When δ′-Ti2N in I41/amd, No. 141 is calculated with PET-OMAD-S (machine-learned potential), the volume is 12.3 Å³ per atom. As measured, Ti2N (I41/amd) has a volume of 12.58 Å³/atom (diffraction).

When tetragonal Ge2Zn2SeTe3 in P4/mmm, No. 123 is calculated with PBE, the volume is 24.5 Å³ per atom.

We ran PBE on hexagonal CaFCl in P63/mmc, No. 194 and found that its mean electron mass is 0.56 electron masses.

When trigonal BaSb2O6 in P-31m, No. 162 (biaxial ε∥ = -0.8%, (0001) plane) is calculated with PBE, the calculated smallest direct gap is 3.354 eV.

We ran PET-OMAD-S (machine-learned potential) on stage-1 LiC6 (biaxial ε∥ = +3%, (0001) plane) and found that its energy relative to the unstrained cell is 45.64 meV/atom and its mean in-plane stress, positive in tension is 27.56 GPa.

We ran HSE06 on a two-dimensional (2D) nanosheet of AlGaCdS4 (using the AlGaMgS4 cell parameters) (remark: doubtful: this k-mesh is coarse for a metal) and found that its work function is 6.92 eV.

We ran PBEsol on a two-dimensional (2D) nanosheet of HfTi2Se6 (using the HfZr2Se6 cell parameters) and found that its ionization potential is 5.50 eV.

We ran PBE+D3(BJ) on orthorhombic LuGaPAs in Pmm2, No. 25 and found that its energy of formation is -0.50 eV per atom.

We ran PBE+D3(BJ) on tetragonal ordered InP0.5As0.5 in P-4m2, No. 115 (+3% uniaxial strain parallel to [100]) and found that its volume is 27.4 Å³ per atom.

We ran PBE on cubic LiCdF3 in Pm-3m, No. 221 and found that its bulk modulus is 87 GPa.

We ran PBEsol on β-NaGaO2 and found that its density is 3.923 g/cm³, its mean distance to the nearest neighbour is 1.956 Å, its lattice constant a is 5.533 Å, its lattice constant b is 7.187 Å, its lattice constant c is 5.309 Å and its mean distance from the Na site to its 4 nearest neighbours is 2.306 Å. When it is measured, the density is 3.91 g/cm³ (β-NaFeO2 type) and a = 5.498, b = 7.206, c = 5.298 Å (diffraction, on the paper's own axes).

We ran r2SCAN+D3(BJ)-ATM on InSbTe3 in C2/m and found that its density of states within about 0.2 eV of the Fermi level is 0.294 states/eV per atom.

We ran PBE on rhombohedral Rb2TeCl3Br3 in R3m, No. 160 and found that its hole mass (harmonic mean over directions) is 1.657 m_e.

When B11 ZrAg is calculated with LDA, the volume is 18.9 Å³ per atom. As measured, ZrAg (P4/nmm) has a volume of 19.85 Å³/atom (diffraction).

We ran PET-OMat-S (machine-learned potential) on Cs4PtPdC4 in P-3m1 and found that its bulk modulus is 31 GPa.

When a two-dimensional (2D) nanosheet of ordered W0.5Mo0.5S2 (biaxial in-plane strain ε = +4%) is calculated with HSE06@PBE, the ionization potential is 5.77 eV.

When Ge3Si11 in R3m (+0.5% uniaxial strain along [0001]) is calculated with PBE0, the calculated smallest direct gap is 2.463 eV.

We ran r2SCAN on monoclinic Cu2Ag5In3 in Pm, No. 6 and found that its density of states within about 0.2 eV of the Fermi level is 0.316 states/eV per atom.

When MgZnO2 in P3m1 is calculated with AM05, the volume is 12.0 Å³ per atom.

When tetragonal LaYAl2O6 in P4/mmm, No. 123 (under 2.5 GPa) is calculated with PBEsol, the calculated band gap is 2.94 eV.

When a two-dimensional (2D) nanosheet of ordered In0.75Ga0.25Te is calculated with LDA (remark: doubtful), the ionization potential is 5.60 eV.

When monoclinic MgCd2HgTe4 in Pm, No. 6 (-1.5% uniaxial strain parallel to [010]) is calculated with PBEsol, the lattice constant a is 6.530 Å, the lattice constant b is 4.529 Å, the lattice constant c is 9.180 Å, the density is 5.873 g/cm³, the mean distance to the nearest neighbour is 2.796 Å and the shortest distance from Hg to its first shell of neighbours is 2.814 Å.

When trigonal MgZn2S2Se in P3m1, No. 156 (ε_biax = +3% in the (0001) plane, all other strains zero) is calculated with HSE06@PBE, the calculated band gap is 2.41 eV.

We ran PBE on hexagonal Cu2NiS3 in P-6m2, No. 187 (using the Cu2NiSe3 cell parameters) and found that its mean distance to the nearest neighbour is 2.293 Å and its mean distance from the S site to its first shell of neighbours is 2.370 Å.

When a sheet of Hf2SSe3 (+6% biaxial strain in its plane) is calculated with PBE (remark: without LO-TO splitting), the top optical phonon is 268 cm⁻¹.

We ran MACE-MPA-0 (machine-learned potential) on Al2Sc3N5 in C2/m and found that its bulk modulus is 220 GPa.

When monoclinic CuGe4Se2Te3 in Cm, No. 8 is calculated with PET-MAD-S 1.6 (machine-learned potential), the volume is 24.6 Å³ per atom.

We ran HSE06@PBE on trigonal ordered Mg0.2Zn0.8O in P3m1, No. 156 (biaxial ε∥ = +1%, (0001) plane) and found that its calculated band gap is 2.77 eV. In experiments on Mg0.2Zn0.8O (wurtzite, P63mc), the band gap is 3.58 eV (film, 300 K, UV-Vis transmittance and reflectance).

When ReO3-type AlF3 (biaxial ε∥ = -1%, (001) plane) is calculated with LDA, the volume is 11.2 Å³ per atom. As measured, unstrained AlF3 (R-3c) has a volume of 10.90 Å³/atom (diffraction).

When tetragonal ordered Ga0.75Al0.25Sb in P-4m2, No. 115 is calculated with LDA, the lowest optical phonon at the zone centre (negative if imaginary) is 47.47 cm⁻¹.

We ran MACE-MPA-0 (machine-learned potential) on monoclinic ordered Hf0.2Zr0.8N in C2/m, No. 12 (+3% [010]/[100] shear strain) and found that its energy relative to the unstrained cell is 5.558 meV/atom and its shear stress is 4.904 GPa.

When cinnabar (HgS) in P3221 (-1% biaxial strain in the (0001) plane) is calculated with PBE+D3(BJ), the strain normal to the (0001) plane is 0.676 %.